Computed values

Formula	Symmetry	Case	Method	Remark	Result	experiment
α-cristobalite GeO2	P41212	-	DFT (PBEsol)	-	mean atomic volume 14.9 Å^3/atom	GeO2 (P42/mnm): volume = 9.26 Å³/atom (diffraction)
ordered Ge0.7Si0.3	No. 8	substitutional arsenic on the silicon site (As_Si) (site 1 of 3), 1 of 9 replaced	r2SCAN meta-GGA	doubtful: it includes the strain energy of another functional's geometry	substitutional energy 0.68 eV	-
RbO3	No. 140	-	PBE+D3(BJ)	doubtful: it includes the strain energy of another functional's geometry	ΔEf -0.63 eV/atom	-
InTe	-	(110) film, about 11 Å thick	WC	-	vacuum work function 4.48 eV	-
B3BiAsSb	No. 156	substitutional silicon on the arsenic site (Si_As), 1 of 4 replaced	revPBE	-	calculated largest spacing between adjacent energy levels near the Fermi level 0.652 eV; calculated E_LUMO − E_HOMO 0.000 eV	-
tetragonal LaC2	-	(001) face, 6.6 Å thin film	DFT (PBE)	-	near-Fermi-level density of states (DOS, window half-width ≈ 0.2 eV) 0.325 states/eV per atom	-
SnGeSeTe	No. 160	-	rev-vdW-DF2	without LO-TO splitting	highest Γ-point phonon frequency 168 cm⁻¹	-
rutile-type CrO2	-	(100) face, 4.4 Å thin film	MACE-MPA-0 (machine-learned potential)	-	γ_surf 0.96 J m⁻²	-
β-brass (CuZn)	-	-	DFT (PBEsol)	doubtful	near-Fermi-level density of states (DOS, window half-width ≈ 0.4 eV) 0.243 states/eV per atom	-
ordered Ge0.5Si0.5O2	No. 20	(110) face, 15.0 Å thin film	DFT (PBE)	-	VBM depth below vacuum 8.33 eV	-
CuAl3	No. 164	(10-10) face, 7.3 Å thin film	EAM (force field)	-	γ_surf 0.94 J m⁻²	-
La2PI2	No. 164	ultrathin sheet, 1L nanosheet	PBE+D3	-	near-Fermi-level density of states (DOS, window half-width ≈ 0.2 eV) 0.362 states/eV per atom	-
ordered GeS0.5Se0.5	-	ultrathin sheet	HSEsol	-	electron affinity χ 3.20 eV	-
RuIn3	P42/mnm	(001) surface, 3.6 Å film	DFT (PBE)	doubtful: the gap is so narrow that the bands may be crossed or inverted	calculated lowest direct bandgap 0.164 eV	-
ordered Sn0.25Si0.75	No. 10	(100) face, H-terminated 11.4 Å slab	DFT (PBEsol)	-	electron affinity χ 4.01 eV	-
TiVO4	No. 65	-	DFT (PBEsol)	-	near-Fermi-level density of states (DOS, window half-width ≈ 0.4 eV) 0.431 states/eV per atom; spin polarization near EF 86.38 %; maximum local spin moment 0.734 Bohr magnetons	-